compound; symmetry; system; experiment; method; remark; cell volume per atom [Å^3/atom]
CuGa3Bi2Se2; P-4m2; -; -; r2SCAN meta-GGA; -; 26.8
Zr3SnO8; P-43m; -; -; DFT-LDA; -; 10.9
VZrHf2N4; P3m1; -; -; r2SCAN meta-GGA; -; 11.0
Ge3Si; R3m; +1% biaxial strain in the (0001) plane; -; r2SCAN meta-GGA; -; 22.4
EuC2; I4/mmm; +3% biaxial strain in the (001) plane; unstrained EuC2 (C2/c): volume = 18.70 Å³/atom (298 K, diffraction); DFT (PBEsol); -; 16.5
Au2TeSe; Cmc21; -; -; DFT (PBEsol); -; 24.7
Al2InP2As; I-4m2; -; -; PET-OMAD-S (machine-learned potential); -; 22.8
InS; Pnnm; +0.5% biaxial strain in the (100) plane; unstrained InS (Pnnm): volume = 23.29 Å³/atom (diffraction); optB88-vdW; -; 24.6
Cd5SSe3Te; R3m; +2.4% uniaxial strain along [11-20]; -; PET-MAD-S 1.6 (machine-learned potential); -; 29.5
ZrVNb2N4; P3m1; -; -; TPSS; -; 10.7
Zn3Mg2S4Se; I-4m2; -; -; r²SCAN+D4; -; 21.2
CuAg4; Immm; -; -; r2SCAN meta-GGA; -; 16.2
Nb2ZrTiSi2; I4mm; -; -; HSE06 hybrid DFT; -; 17.2
La4Te3SeS2; Pm; -; -; PET-OMat-S+D3(BJ) (machine-learned potential); -; 33.1
Ga3InP2Sb2; Amm2; -; -; DFT-LDA; -; 24.9
GaCdF6; R-3; -; -; r2SCAN meta-GGA; doubtful; 13.1